According to Tersoff (force field), GeSi$_{5}$ in P3m1 (under 3 GPa) has a min. optical phonon freq. at Γ (imag. as negative) of 63.61 cm⁻¹.

According to MACE-MPA-0 (machine-learned potential), HfTaNbSi6 in P2 has a formation enthalpy of -0.48 eV per atom.

At the r²SCAN level, the indium gallium nitride InGa$_{3}$N$_{4}$ in P-6m2 (lattice parameters set to InAl$_{3}$N$_{4}$ values) shows a computed direct gap E$_{g}$,dir of 1.683 eV. As measured, InGa3N4 (alloy, P63mc) has a band gap of 2.55 eV (film, 105 nm, 295 K, optical transmission).

According to rev-vdW-DF2, SnCdCs$_{2}$Br$_{2}$Cl$_{4}$ in I4/mmm has an average volume per atom of 34.0 Å^3/atom.

According to GGA-PBE, the calcium aluminum tantalum oxide Ca$_{2}$AlTaO$_{6}$ in P4/mmm has a computed direct gap E$_{g}$,dir of 2.412 eV.

At the PET-OMat-S (machine-learned potential) level, the hafnium platinum silicide HfPtSi$_{2}$ in Pmc2$_{1}$ (under biaxial strain of -1.2% in the (010) plane) shows an average volume per atom of 16.4 Å^3/atom.

According to revPBE, indium mononitride (InN) has a formation enthalpy of 0.08 eV per atom. When it is measured, the formation enthalpy is -4.8 kcal/mol, or -0.104 eV/atom (298 K).

At the GGA-PBEsol level, Mo4S7Se in Cm (+0.5% uniaxial strain along [010]) shows a computed band-gap energy of 0.79 eV.

According to MACE-MPA-0 (machine-learned potential), the Ag-Ru compound AgRu in P-6m2 has a formation enthalpy of 0.54 eV per atom.

According to GGA-PBE, a two-dimensional structure of InBi$_{2}$SbS$_{6}$ (remark: doubtful) has an EA of 4.85 eV.

According to vdW-DF, TiZrS$_{2}$Se$_{2}$ in P-3m1 has an average volume per atom of 24.9 Å^3/atom.

According to PBE+D3, chalcopyrite magnesium silicon diphosphide (under biaxial strain of +1.5% in the (001) plane) has an average electron effective mass of 0.36 mₑ.